TaVO5 in I4mm, at 2 GPa
functional: GGA-PBE
theoretical band-gap energy: 0.2 eV

In3GaPSb2As in Pmm2, no. 25, -3% uniaxial strain along [001]
functional: GGA-PBEsol
theoretical band-gap energy: 0.0 eV

Cu3SbS4 in I-43m
functional: AM05
theoretical band-gap energy: 0.0 eV
measured: Cu3SbS4 (famatinite, I-42m): band gap = 0.74 eV (298 K)

lithium lead gallium telluride (Li3PbGaTe4) in P-43m, no. 215
functional: PW91
theoretical band-gap energy: 0.5 eV

FeCoO4, sheet, +2% biaxial strain in its plane
functional: DFT-LDA
theoretical band-gap energy: 0.0 eV

ordered Hf0.5Zr0.5O2 in Cmmm, no. 65
functional: GW (G0W0 from PBEsol)
theoretical band-gap energy: 5.2 eV

YTaP2Cl2 in P-6m2
functional: LDA (VWN)
theoretical band-gap energy: 0.0 eV

KMgSb in P4/nmm, on the lattice of KMgBi
functional: GGA-PBEsol
theoretical band-gap energy: 1.2 eV

zinc blende MgO
functional: GW (G0W0 from PBE)
theoretical band-gap energy: 6.0 eV
measured: MgO (rock salt, Fm-3m): band gap = 7.7 eV

Cd2SnGeO6 in R3
functional: r2SCAN0
theoretical band-gap energy: 3.8 eV

calcium zinc tungsten oxide (CaZnW2O8) in P2, no. 3
functional: HSE06@PBE
theoretical band-gap energy: 5.1 eV

NiCu2 in Fm-3m, on the lattice of NiPt2
functional: PW91
theoretical band-gap energy: 0.0 eV

PbGeSiS6 in P2
functional: HSE06@PBE
theoretical band-gap energy: 1.0 eV

intermetallic Al2Cu in P4/mmm, no. 123
functional: vdW-DF-C09
theoretical band-gap energy: 0.0 eV
measured: Al2Cu (Al2Cu type, I4/mcm): band gap = 0 eV (a metal, no gap)

SiBr3 in C2/m, no. 12, +1.12% shear strain between [100] and [010]
functional: HSE
theoretical band-gap energy: 5.1 eV

gallium telluride (GaTe), two-dimensional crystal, +0.75% uniaxial strain along a shortest lattice vector
functional: PBE+D3
theoretical band-gap energy: 1.5 eV

Co2NiRh2CuAl6 in Pmm2
functional: r²SCAN
theoretical band-gap energy: 0.0 eV

niobium arsenide (NbAs) in I4_1md, no. 109, +1.5% uniaxial strain along [100]
functional: GGA-PBEsol
theoretical band-gap energy: 0.0 eV
measured: unstrained NbAs (I41md): band gap = 0 eV (a metal, no gap)

WS3 in P-421m, at 2 GPa
functional: GLLB-SC
theoretical band-gap energy: 0.8 eV

RbKLa2Te4 in C2/m
functional: HSEsol
theoretical band-gap energy: 2.3 eV

gallium phosphide (GaP), two-dimensional crystal
functional: HSE
theoretical band-gap energy: 2.2 eV

ordered Ge0.5Si0.5O2 in Cmmm, no. 65, +1.5% biaxial strain in the (001) plane
functional: GGA-PBEsol
theoretical band-gap energy: 2.9 eV

Li4ZrS3O in Cmc2_1, no. 36, +0.8% uniaxial strain along [100]
functional: r²SCAN
theoretical band-gap energy: 3.0 eV

BaLa3Sb3S in P-6m2, no. 187
functional: HSE
theoretical band-gap energy: 0.9 eV

scandium indium gallium oxide (ScIn2GaO6) in R3, no. 146
functional: HSE
theoretical band-gap energy: 4.0 eV

Ga3PAs2 in P3m1, no. 156, P3m1 order with 33% unlike pairs
functional: r²SCAN
theoretical band-gap energy: 1.2 eV

tin selenide (SnSe), two-dimensional crystal
functional: HSE03
theoretical band-gap energy: 1.0 eV

InGa2N3 in R3, +2.4% biaxial strain in the (0001) plane
functional: PBE0@PBE
theoretical band-gap energy: 2.2 eV

K6ZnTe4 in P63mc
functional: HSE06@PBE
theoretical band-gap energy: 2.3 eV

rock-salt NaF in Fm-3m, +1% biaxial strain in the (001) plane
functional: HSE06@PBE
theoretical band-gap energy: 8.6 eV
measured: unstrained NaF (Fm-3m): band gap = 11.5 eV (approximate)

orthorhombic ZnGeN2
functional: vdW-DF-cx
theoretical band-gap energy: 1.8 eV
measured: band gap = 3.2 eV

KLaTi2O6 in Amm2, +2.4% shear strain between [001] and [100]
functional: PBE+U
theoretical band-gap energy: 2.5 eV